Simulation summary

Compound; Symmetry; experiment; Functional; Remark; Enthalpy of formation [eV/atom]
Mo2W2S3Te5; #6; -; r2SCAN+rVV10; doubtful: it includes the strain energy of another functional's geometry; -0.43
intermetallic LuYOsMg; #216; -; PET-MAD-S 1.6 (machine-learned potential); -; -0.22
ZrHf3CN3; #107; -; DFT-PBE; -; -1.57
intermetallic NiCr2Sn2; #62; -; DFT-PBE; -; 0.07
Na2GeO3 (sodium germanate); #36; -; DFT-PBE; -; -1.76
MoW2Ge3Si3; #8; -; SevenNet-0 (machine-learned potential); -; -0.25
thallium chromium sulfide TlCrS2; #166; -; PET-OMat-S (machine-learned potential); not the ground state; -0.52
Cr2OSeBr2; Pmm2; -; DFT-PBE; doubtful: it includes the strain energy of another functional's geometry; -0.92
intermetallic MnPt5Ni6; #123; -; MACE-MPA-0 (machine-learned potential); -; -0.09
BaCO3 (barium carbonate); #155; BaCO3 (Pnma): formation enthalpy = -1218.8 kJ/mol (298 K); DFT (LDA); -; -2.47
calcium tin zirconium oxide CaSnZr2O6; #123; -; SCAN; doubtful: it includes the strain energy of another functional's geometry; -3.01
Si3Sb4; #176; -; vdW-DF-cx; doubtful: it includes the strain energy of another functional's geometry; 0.44
Mo2S3Se; #164; -; r2SCAN+D3(BJ); -; -0.97
WPI; #187; -; DFT (LDA); doubtful: it includes the strain energy of another functional's geometry; 0.14
CrZrN2; P4/mmm; -; PET-OMat-S (machine-learned potential); -; -1.06
Re2S3Te; #31; -; DFT (LDA); doubtful: it includes the strain energy of another functional's geometry; -0.29
Be5Zr; P6/mmm; -; DFT-PBE; -; -0.24
cadmium nickel oxide CdNi3O4; #1; -; PBE+U; -; -0.94
tantalum niobium nitride TaNbN; #129; -; PET-OMAD-S (machine-learned potential); -; -0.86
BiFeO3; P4mm; -; DFT-PBEsol; doubtful: it includes the strain energy of another functional's geometry; -1.24
vanadium indium oxide V4InO10; #12; -; PBE+U; -; -2.20
Ag2Ca2CTe; #187; -; LAK; doubtful: it includes the strain energy of another functional's geometry; 0.16
HfNbCN; P4/mmm; -; SevenNet-l3i5 (machine-learned potential); -; -1.16
PtWS2Te2; #8; -; DFT-PBEsol; -; -0.32
IrMoO5; Pmma; -; DFT-r2SCAN; -; -1.44
diaspore (AlHO2); Pnma; formation enthalpy = -1000 kJ/mol (evaluated fit to measured solubilities and phase equilibria); MACE-MPA-0 (machine-learned potential); -; -2.46
Fe3Al (triiron aluminide); #225; formation enthalpy = -78 kJ/mol (assessed experimental data); DFT-PBE; -; -0.19
NiSe (nickel selenide); #129; NiSe (phase not stated): formation enthalpy = -14.1 kcal/mol, or -0.306 eV/atom (298 K); SevenNet-l3i5 (machine-learned potential); doubtful: it includes the strain energy of another functional's geometry; -0.23
Ge3Ga2Se6; #160; -; rev-vdW-DF2; -; -0.34
TiSnO4; I-4m2; -; DFT-PBE; -; -2.29
ScBP2; #12; -; DFT-PBE; -; -0.60
Ti8Si7Ge; #69; -; DFT-r2SCAN; doubtful: it includes the strain energy of another functional's geometry; -0.51